Within HSE06 hybrid DFT, the (110) Mg2LaPd surface (#63) (film thickness 11.9 Å) is found to have a density of states within about 0.2 eV of the Fermi energy of 0.619 states/eV per atom.
Within GGA-PBEsol, the (11-20) Ga3NPSb surface (#156) (film thickness 3.7 Å) is found to have an electron affinity χ of 3.64 eV.
Within vdW-DF3-opt1, the (10-11) SrCa8Bi6 surface (#148) (film thickness 14.8 Å) (remark: doubtful: it includes the strain energy of another functional's geometry) is found to have a surface energy of 0.70 J m⁻².
A germanium substitutional on gallium (GeGa) in CsGaS3 (#14) (sublattice concentration 1/8) was studied in DD-PBE0 (remark: doubtful), where its theoretical largest energy gap near the Fermi level equals 1.994 eV. In experiments on CsGaS3 (P21/c), the optical gap is 2.78 eV (at an unstated temperature, by diffuse reflectance spectroscopy, on a powder).
the (100) NdRh2Ge2 surface (#139) (film thickness 8.2 Å) was studied in GGA-PBEsol, where its theoretical electronic band gap equals 0.00 eV.
Within r2SCAN meta-GGA, the (110) Y5Ru4Ni surface (#123) (film thickness 7.1 Å) is found to have a mean nearest-neighbor separation of 2.854 Å, a distance between the top and bottom atomic planes of the slab of 4.868 Å and a minimum interatomic distance of 2.765 Å.
A neutral sulfur vacancy (VS) (site 2 of 2) in ordered SnS1.5Se0.25Te0.25 (#160) (24-atom supercell) was studied in r2SCAN meta-GGA, where its average outward displacement of the defect's nearest neighbors equals 0.080 Å and its largest displacement magnitude among host-lattice atoms equals 0.570 Å.
Within HSE06 hybrid DFT, a tin substitutional on phosphorus (SnP) (site 2 of 2) in CsSiP2O7F (#4) (sublattice concentration 1/8) is found to have a length of lattice vector a of 4.645 Å, a unit-cell parameter b of 8.092 Å, a lattice parameter c of 9.890 Å, an average bond length at the dopant site (4 nearest neighbors) of 1.937 Å and a change in average atomic volume of 2.937 %.